MgSnO2 (#6) by r2SCAN+D3(BJ) → volume 17.0 Å³/atom
Ru2Pt (#71) by PBEsol → volume 13.9 Å³/atom
wurtzite InSb, -0.75% uniaxial strain along [1-100] by PET-OMAD-S (machine-learned potential) → volume 34.5 Å³/atom [lab value: unstrained InSb (F-43m): volume = 34.12 Å³/atom (diffraction)]
Hg2ZnTe3 (C2) by PBE → volume 31.8 Å³/atom